Computed values

Calculations on Sr3Ga4O9 (P-1) with r2SCAN yield a density of 4.70 g/cm³, an energy above competing phases of -9 meV/atom and a cohesive energy of 5.19 eV/atom.

With r2SCAN, we obtain for Na2MnIrO6 (P21/c) a density of 6.35 g/cm³, a cohesive energy of 4.41 eV/atom and a states at Fermi level of 0.11 per eV per atom.

Calculations on NbSCl3 (C2/c) with PBE+D3 yield a calculated band gap of 0.85 eV.

Calculations on CaScAs2 (R-3m) (treated as non-magnetic) with r2SCAN yield a shear modulus of 26 GPa and a Young's modulus of 70 GPa.

Calculations on NaCrTcO4 (P1) with r²SCAN+U yield a density of 4.60 g/cm³ and an energy above competing phases of 15 meV/atom.

Calculations on Ag2Sr(CO3)2 (R-3m) with r2SCAN yield a net magnetic moment of 0.00 μB per atom.

With r2SCAN, we obtain for NaLaRe2O6 (Pmn21) a formation energy of -2.19 eV per atom.

Calculations on Hf4Co2Cd2In3 (P2/m) with r2SCAN yield a volume of 19.7 Å³ per atom.

Calculations on Li2NiO3 (C2/m) with PBE yield a net magnetic moment of 0.00 μB per atom.

Calculations on TiNbMn2Co4 (R-3m) with r2SCAN yield a net magnetic moment of 1.38 μB per atom.

With r2SCAN, we obtain for Ho2Cu4Ge3Si (P4mm) a formation energy of -0.57 eV per atom.

Calculations on Th3Ni3Bi4 (I-43d) with r²SCAN+rVV10 yield a volume of 23.2 Å³ per atom.

Calculations on MgNi3N (Pm-3m) with r2SCAN yield a shear modulus of 70 GPa and a Young's modulus of 187 GPa.

With r²SCAN+rVV10, we obtain for La2Os2I (P63/mmc) a volume of 28.5 Å³ per atom.

Calculations on Cs2CuO2 (P42/mbc) with r2SCAN yield a density of 5.16 g/cm³, an energy above competing phases of 159 meV/atom and a cohesive energy of 3.19 eV/atom.

With r2SCAN, we obtain for Hg3Cd (Fm-3m) a formation energy of 0.03 eV per atom.

Calculations on K4Pb3O8 (R-3m) with r2SCAN (remark: the crystal is unstable) yield an energy to give off O2 of -2.42 eV per molecule.

Calculations on LuCo3B2 (P6/mmm) with r2SCAN yield a bulk modulus of 222 GPa.

With r2SCAN, we obtain for Hf2VAl3 (P63/mmc) a largest atomic moment of 2.05 μB, a magnetisation of 0.23 T, a size of the spin polarisation at Fermi level of 56 % and a lead of parallel spins over the best other order of 158 meV per magnetic atom.

Calculations on dimorphite (As4S3) with r²SCAN+D4 yield a volume of 26.5 Å³ per atom. As measured, As4S3 (Pnma) has a volume of 26.28 Å³/atom (diffraction).

Calculations on ordered Ta0.5Nb0.5Tc (Fm-3m) with r2SCAN yield a formation energy of -0.50 eV per atom.

With r2SCAN, we obtain for BaRh3In2 (P6/mmm) (treated as non-magnetic) a shear modulus of 48 GPa and a Young's modulus of 125 GPa.

With PBEsol, we obtain for LaB2O4Cl (C2) a volume of 13.3 Å³ per atom. As measured, LaB2O4Cl (P-1) has a volume of 13.53 Å³/atom (diffraction).

Calculations on Cs2Zn2BeSe4 (Ibam) with r²SCAN+rVV10 yield a formation energy of -1.11 eV per atom.